A two-dimensional crystal of Ge2SbAlS5 (in-plane εxx = εyy = -1.6%) was studied in hybrid DFT (HSE06), where its computed lowest direct bandgap equals 1.045 eV.
Within HSE06@PBE, alpha-cristobalite SiO2 (P41212, tetragonal) (under uniaxial strain of +2% in the [110] direction, other dimensions fixed) is found to have a computed lowest direct bandgap of 7.272 eV. As measured, unstrained SiO2 (P42/mnm) has an optical gap of 8.75 eV (single crystal, 290 K, optical absorption threshold).